crystal & symmetry & case & method & remark & result & experiment \\
\hline
ZrVI6 & P-31m & at 8 GPa & HSE06+SOC & not the ground state & highest spin moment of any atom 2.010 Bohr magnetons; largest single-atom μ_orb (magnitude) 0.053 Bohr magnetons & - \\
SnPS3 & R-3 & -3% uniaxial strain along [11-20] & LDA & doubtful: the cells may differ in a second way, such as a distortion that only some of them made, so their differences needn't come from the stated change & lowest Γ-point phonon frequency excluding acoustic modes (imaginary reported as negative) 43.17 cm⁻¹ & - \\
FrRbAg2TeSe & C2/m & - & r²SCAN & - & cell volume per atom 34.2 A^3/atom & - \\
W2TiC3 & I4/mmm & - & vdW-DF2 & - & heat of formation -0.21 eV per atom & - \\
V4NiPd & P2/m & - & r²SCAN & - & cell volume per atom 12.9 A^3/atom & - \\
CaLaAgTe3 & P21/m & - & HSE06 & - & calculated band-gap energy 1.35 eV & - \\
NbW2MoC4 & Cmm2 & - & LDA & - & electronic density of states near the Fermi level (within about 0.2 eV) 0.369 states/eV per atom & - \\
NiSe2 & P-3m1 & - & r2SCAN+D3(BJ) & - & cell volume per atom 17.9 A^3/atom & NiSe2 (Pa-3): volume 17.67 Å³/atom (diffraction) \\
Al3As2Sb & P3m1 & at 1 GPa & r²SCAN & without LO-TO splitting & ω_max(Γ) 387 cm⁻¹ & - \\
CsRb3Sr2Ca2As4 & Fmm2 & at 0.5 GPa & PBEsol & without LO-TO splitting & ω_max(Γ) 208 cm⁻¹ & - \\
LiInF4 & Cmmm & - & PET-MAD-S 1.6 (machine-learned potential) & - & Hill-averaged shear modulus GH 35.09 GPa; polycrystalline Young's modulus (Hill) 89.68 GPa; νH 0.278; polycrystalline P-wave velocity 5.016 km/s; transverse wave speed cT in a polycrystalline solid 2.782 km/s; Debye temperature ΘD from the average sound velocity 402.2 K & - \\
KRhF6 & R-3 & at 20 GPa & PBEsol+SOC & - & electronic density of states near the Fermi level (within about 0.2 eV) 0.592 states/eV per atom; highest spin moment of any atom 1.085 Bohr magnetons; largest single-atom μ_orb (magnitude) 0.173 Bohr magnetons & - \\
half-Heusler ScPdSb & F-43m & - & r²SCAN & - & lowest Γ-point phonon frequency excluding acoustic modes (imaginary reported as negative) 167.7 cm⁻¹ & - \\
LuTiNO2 & I212121 & - & r²SCAN & without LO-TO splitting & ω_max(Γ) 883 cm⁻¹ & - \\
Ga4NAs2Bi & I-42m & - & HSE06 & - & heat of formation -0.21 eV per atom & - \\
Sc3Al3P2O6 & C2/m & - & r²SCAN & - & average distance d_avg from P to the 4 nearest atoms 2.518 Å & - \\
MnSnAl & P42/mmc & - & HSE06 & doubtful; without LO-TO splitting & ω_max(Γ) 294 cm⁻¹ & - \\
Ba2LuAsO6 & Fm-3m & - & r²SCAN & doubtful & hole eff. mass (directional harmonic avg.) 1.688 mₑ & - \\
Ag2SbTe & P-6m2 & - & PBEsol & - & lowest Γ-point phonon frequency excluding acoustic modes (imaginary reported as negative) 76.60 cm⁻¹; phonon-induced electrical resistivity parallel to the basal plane at 300 K 20.39 μΩ cm; c-axis electron-phonon resistivity at 300 K 17.18 μΩ cm; electron-phonon mass enhancement parameter λ 0.717; electron mean free path at 300 K 5.880 nm & - \\
Mg3ZnSi2O8 & Cm & +3% uniaxial strain along [001] & MACE-MPA-0 (machine-learned potential) & without LO-TO splitting & ω_max(Γ) 774 cm⁻¹ & - \\
Ba4PI4Br & C2/m & - & PBEsol & - & B0 15 GPa & - \\
Au2Br3Cl & Pm & - & BEEF-vdW & doubtful: it relaxed to a cell whose proportions differ from the given one's by over 8% & heat of formation -0.28 eV per atom & - \\
Re3Se4Te2 & P-3m1 & - & PBEsol & doubtful & spin polarization around the Fermi energy 72.22 %; highest spin moment of any atom 0.986 Bohr magnetons & - \\
Co3Si & Pm-3m & +0.75% biaxial strain in the (111) plane & LDA (VWN) & - & magnetization M 0.38 μ_B/atom & - \\
Ba2GaAl & R3m & - & optB86b-vdW+U & doubtful & mean Fermi speed 2.343 10⁵ m/s & - \\
YAgSeS & P3m1 & +0.5% biaxial strain in the (0001) plane & PBEsol & - & total energy per atom referenced to zero strain 0.389 meV atom⁻¹; average of the two in-plane principal stresses (tension taken as positive) 0.526 GPa & - \\
ZrTiCu2Si4 & P4mm & - & HSE06 & - & calculated band-gap energy 0.00 eV & - \\
CaO & Cmcm & - & OFR2 & - & cell volume per atom 14.7 A^3/atom & CaO (Fm-3m): volume 13.92 Å³/atom (300 K, diffraction) \\
ZrTi3N2 & Imma & - & HSE12+SOC & - & electronic density of states near the Fermi level (within about 0.4 eV) 0.314 states/eV per atom & - \\
Ga4N3P & Cm & on the lattice of Al4N3P & M06 & - & calculated band-gap energy 1.33 eV & - \\
Pt5ZnSe & P4/mmm & - & HSE06 & - & electronic density of states near the Fermi level (within about 0.2 eV) 0.145 states/eV per atom & - \\
Sn6S2Se3Te & P2/m & - & PBEsol & - & Hill-averaged shear modulus GH 31.25 GPa; polycrystalline Young's modulus (Hill) 79.00 GPa; νH 0.264; polycrystalline P-wave velocity 4.012 km/s; transverse wave speed cT in a polycrystalline solid 2.272 km/s; Debye temperature ΘD from the average sound velocity 253.7 K & - \\